Calculated properties

LDA run on Sc2TaNbO8 [Pnc2, No. 30] finished: hole effective mass (harmonic mean over directions) = 1.902 m_e
AM05 run on YScAlN3 [P3m1, No. 156] (remark: doubtful: the gap is so narrow that the bands may be inverted) finished: electron band mass = 0.26 m_e
PBE run on eta2-AlCu [C2/m] finished: average volume per atom = 14 Å3/atom [measured: volume 14.03 Å³/atom (diffraction)]
LDA run on Pt3Ni3Sn2 [P-4m2, No. 115], using the Pt3Ni3Pb2 cell parameters (remark: doubtful) finished: N(E) within ~0.2 eV of EF = 0.406 states/eV per atom